First-principles data

compound & symmetry & system & theory & remark & result & experiment \\
\hline
FeSi & P63/mmc & started as wurtzite & DFT (LDA) & - & density of states within about 0.2 eV of the Fermi level 0.741 states/eV per atom; mean Fermi velocity 2.088 10⁵ m/s; largest spin moment on one atom 0.000 μB & - \\
manganese(II) bromide (MnBr2) & C2/m, No. 12 & -0.8% isotropic strain within the (001) plane & rVV10 & - & theoretical band gap 1.53 eV & MnBr2 (P-3m1): band gap 4.4 eV (film, 1 layer, 1.7 K, scanning tunnelling spectroscopy) \\
Sc3GaAlN5 & R3m & - & MACE-MPA-0 (machine-learned potential) & without LO-TO splitting & highest zone-center phonon 662 cm-1 & - \\
Li2AgAu & Fm-3m, No. 225 & - & DFT-PBEsol & - & density of states within about 0.2 eV of the Fermi level 0.269 states/eV per atom; mean Fermi velocity 9.785 10⁵ m/s & - \\